First-principles data

Q: What does PET-OMAD-S (machine-learned potential) give for PbSn2ZnTe4 in Pmm2?
A: The cell volume per atom is 29.7 Å3/atom.

Q: What does GGA-PBEsol give for wurtzite ZnS in P63mc?
A: The cell volume per atom is 19.2 Å3/atom.
Measurements on it find a volume of 19.81 Å³/atom (diffraction).

Q: What does HSE06+D3(BJ) give for C₁₃H₁₂N₂O₂ in P1̄ (at 2 GPa)?
A: The cell volume per atom is 8.2 Å3/atom.
In experiments on C13H12N2O2 (P-1) at ambient pressure, the volume is 10.06 Å³/atom (298 K, diffraction).

Task: estimate the r²SCAN result for CaFeSb₂ in P4/nmm (at 1 GPa).
Answer: cell volume per atom 24.1 Å3/atom

Task: estimate the WC result for YLuN₂ in P3̄m1.
Answer: cell volume per atom 13.7 Å3/atom

Task: estimate the r²SCAN result for Ge₅Se₇ in C2/m (+1% uniaxial strain along [100]).
Answer: cell volume per atom 24.4 Å3/atom

Q: What does GGA-PBEsol give for FeNi₆Cu in P4/mmm?
A: The cell volume per atom is 10.6 Å3/atom.

Task: estimate the SevenNet-0 (machine-learned potential) result for TiNbCo2Si4 in P-4m2.
Answer: cell volume per atom 13.4 Å3/atom

Task: estimate the r²SCAN result for PtCuGaAl in F-43m.
Answer: cell volume per atom 13.8 Å3/atom

Task: estimate the rVV10 result for Bi₂Al₂Te₃S₃ in Pm.
Answer: cell volume per atom 27.7 Å3/atom

Q: What does MACE-MPA-0 (machine-learned potential) give for BaSrMg2Si2 in P4mm (-3.6% uniaxial strain along [100])?
A: The cell volume per atom is 26.9 Å3/atom.

Q: What does r²SCAN give for ordered In₀.₅Al₀.₅As in P3m1?
A: The cell volume per atom is 25.5 Å3/atom.

Task: estimate the HSE06+D3 result for La₂GeCl₂ in R3̄m (+1.6% biaxial strain in the (0001) plane).
Answer: cell volume per atom 31.8 Å3/atom

Task: estimate the SG4 result for Cr3Si-type Mo₃Al (+1% uniaxial strain along [111]).
Answer: cell volume per atom 15.0 Å3/atom

Q: What does r²SCAN give for hexagonal WSi2 in P6222 (+1% uniaxial strain along [0001])?
A: The cell volume per atom is 13.4 Å3/atom.
As measured, unstrained WSi2 (I4/mmm) has a volume of 13.48 Å³/atom (diffraction).

Q: What does DFT-LDA give for orthorhombic KAlO₂?
A: The cell volume per atom is 13.5 Å3/atom.
Measurements on it find a volume of 14.35 Å³/atom (300 K, diffraction).